According to GGA-PBEsol, FeVO3 in R3c (-1.5% biaxial strain in the (0001) plane) (remark: doubtful) has a mean density of states in a window of roughly ±0.2 eV centred on EF of 0.554 states/eV per atom, a spin polarization ratio near the Fermi energy of -89.05 %, a maximum site-projected spin moment of 3.550 μB, an E(ε) − E(0) of 4.080 meV atom⁻¹ and an average in-plane normal stress (+ tensile, − compressive) of -4.273 GPa.

At the PBE0 level, CdNiCl4 in C2/m shows a magnetic moment of 0.3 μB/atom.

At the GGA-PBE level, C49-TiSi2 (-2% uniaxial strain along [010]) shows a mean density of states in a window of roughly ±0.2 eV centred on EF of 0.272 states/eV per atom, an E(ε) − E(0) of 3.569 meV atom⁻¹ and a uniaxial tensile stress (negative in compression) of -3.651 GPa.

At the rVV10 level, MoSeTe in R3m shows a calculated direct band gap of 1.159 eV.

According to PBE+D3(BJ), CaZn2BiSb in Pmmm has a mean density of states in a window of roughly ±0.2 eV centred on EF of 0.395 states/eV per atom.

According to rev-vdW-DF2, Cd2Bi2Te5 in P-3m1 (remark: doubtful) has a mean density of states in a window of roughly ±0.2 eV centred on EF of 0.092 states/eV per atom.

According to GGA-PBE, LuAlO3 in P63/mmc has a hole effective mass mh* harmonically averaged over directions of 1.201 m₀.

At the PET-OMat-S (machine-learned potential) level, GaAl3N4 in P-43m (remark: without LO-TO splitting) shows an ω_max(Γ) of 690 cm^-1.

According to vdW-DF-cx, Ti2NbMoSi4 in Pmm2 has an E_form of -0.4 eV atom⁻¹.

At the PET-OMat-S (machine-learned potential) level, ThO2 in Pnma shows an atomic volume of 14 Å^3/atom. In the lab, ThO2 (Fm-3m) shows a volume of 14.63 Å³/atom (diffraction).

At the rigid-ion Morse (force field) level, MgScAlO4 in R3m (+1.6% uniaxial strain along [11-20], other dimensions held) shows an E(ε) − E(0) of 2.333 meV atom⁻¹ and a uniaxial tensile stress (negative in compression) of 4.243 GPa.

At the MACE-MPA-0 (machine-learned potential) level, TiGe2 in I4/mmm shows an E − E(Fddd) of 141.9 meV atom⁻¹.